Crystal & Space group & Case & experiment & Theory & Result \\
\hline
AuTi$_{3}$ & P4/mmm & - & - & HSE06 & average DOS within approximately ±0.2 eV of the Fermi level 0.571 states/eV per atom; mean Fermi speed 2.937 10⁵ m/s \\
Au$_{3}$In & Pm-3m & - & - & PET-OMat-S (machine-learned potential) & lowest Γ-point phonon frequency excluding acoustic modes (imaginary reported as negative) 34.51 cm^-1 \\
Ga$_{2}$Li$_{2}$Se$_{3}$Te & C2 & - & - & PET-MAD-S 1.6+D3(BJ) (machine-learned potential) & Hill shear modulus 18.10 GPa; Hill-averaged Young's modulus 46.68 GPa; VRH Poisson's ratio 0.290; longitudinal sound velocity v$_{l}$ (polycrystalline) 3.719 km/s; polycrystalline transverse sound velocity 2.024 km/s; Debye temperature from elastic wave velocities 232.0 K \\
C$_{4}$Ge$_{3}$Pb & P-6m2 & - & - & r2SCAN+rVV10 & density 5.701 g/cm³; mean nearest-neighbor separation 1.947 Å; lattice parameter a 3.372 Å; cell length c 14.00 Å; ⟨d$_{NN}$⟩ (Pb site, 3-fold coordination) 1.947 Å \\
CaGa2Si2 & P-3m1 & - & - & HSEsol+SOC & calculated energy band gap 0.00 eV \\
La$_{2}$O$_{4}$SeTeY$_{2}$ & Amm2 & biaxially strained by +1% in the (001) plane & - & r2SCAN & total (electronic + ionic) dielectric constant 31.0 \\
CoSiTi & P6$_{3}$mc & - & - & PBEsol & K$_{0}$ 183 GPa \\
O$_{2}$S$_{4}$SrTa$_{2}$ & C2 & - & - & MACE-MPA-0 (machine-learned potential) & highest Γ-point phonon frequency of the simulation cell 572.4 cm^-1 \\
AlBaMg & I4/mmm & -1% [110] uniaxial strain & - & HSE06 & lowest Γ-point phonon frequency excluding acoustic modes (imaginary reported as negative) 69.20 cm^-1 \\
A15 IrTi$_{3}$ & - & biaxially strained by +3.6% in the (001) plane & unstrained IrTi3 (Pm-3n): volume = 15.64 Å³/atom (diffraction) & r2SCAN+D3(BJ)-ATM & volume 15.7 Å³/atom \\
B$_{7}$NP$_{6}$ & I-4m2 & - & - & HSE06 & calculated minimum direct energy gap 1.265 eV \\
ReVZr$_{2}$ & R-3m & - & - & HSEsol & average DOS within approximately ±0.4 eV of the Fermi level 0.427 states/eV per atom; largest atomic spin magnetic moment 2.632 Bohr magnetons \\